With r²SCAN, we obtain for potassium hexafluoroplatinate(IV) (P-3m1, No. 164) a heat of formation of -2.38 eV/atom. Experimentally, it has a formation enthalpy of -2055 kJ/mol (at 298 K, by solution calorimetry). Calculations on CaMnPtGe2 (P4/nmm, No. 129) with r²SCAN yield a heat of formation of -0.67 eV/atom. With r²SCAN, we obtain for Ti3Pd2Si3 (Cmcm, No. 63) a heat of formation of -0.78 eV/atom. With r²SCAN, we obtain for antiferrodistortive STO a heat of formation of -3.45 eV/atom. Experiment gives SrTiO3 (cubic, Pm-3m) a formation enthalpy of -1670.7 kJ/mol (298 K). With r²SCAN, we obtain for Pb2SnIF5 (Cm, No. 8) a heat of formation of -2.23 eV/atom. With r²SCAN, we obtain for CaCuTeF (P4/nmm, No. 129) a heat of formation of -2.05 eV/atom. Calculations on calcium hydride chloride (P-6m2, No. 187) with r²SCAN yield a heat of formation of -1.67 eV/atom. Measurements on CaHCl (P4/nmm) find a formation enthalpy of -504.2 kJ/mol (at 298 K). Calculations on LaSI (P21/c) with r²SCAN yield a heat of formation of -2.21 eV/atom. With optB86b-vdW, we obtain for L-antimony(III) oxyfluoride a heat of formation of -1.84 eV/atom. Calculations on Li6Zr4S11 (C2/m, No. 12) with r²SCAN yield a heat of formation of -1.71 eV/atom. With r2SCAN+rVV10, we obtain for RuSeS (P2_13, No. 198) a heat of formation of -0.63 eV/atom. Calculations on ordered Hg0.25Zn0.75 (P6_3/mmc, No. 194) with r²SCAN yield a heat of formation of 0.09 eV/atom. Calculations on barium thorate (Pnma, No. 62) with r²SCAN yield a heat of formation of -3.63 eV/atom. With r2SCAN+rVV10, we obtain for LuAgTe2 (P2/m, No. 10) a heat of formation of -0.96 eV/atom. With r²SCAN, we obtain for RbK2AsO4 (I-42m, No. 121) a heat of formation of -1.84 eV/atom. With r2SCAN+rVV10, we obtain for thallium tetrachloroaurate (P4/mcc, No. 124) a heat of formation of -0.73 eV/atom. With r²SCAN, we obtain for Zr4BSe3 (P6_3/mmc, No. 194) a heat of formation of -1.41 eV/atom. With GGA-PBE, we obtain for Ca2Au2Bi (Cmmm, No. 65) a heat of formation of -0.79 eV/atom. Calculations on TlGaSe2 (I4/mcm) with HSE06+D3 yield a heat of formation of -0.66 eV/atom. Calculations on potassium hexafluoroaurate (R-3, No. 148) with r2SCAN+rVV10 yield a heat of formation of -1.73 eV/atom. With HSE, we obtain for β-magnesium pyrophosphate a heat of formation of -2.66 eV/atom. Calculations on La3Lu2Ge3 (P6_3/mcm, No. 193) with r²SCAN yield a heat of formation of -0.79 eV/atom. Calculations on Cs4WO5 (C2) with r²SCAN yield a heat of formation of -2.07 eV/atom. With r²SCAN, we obtain for NaSbP2S6 (Pc, No. 7) a heat of formation of -0.50 eV/atom.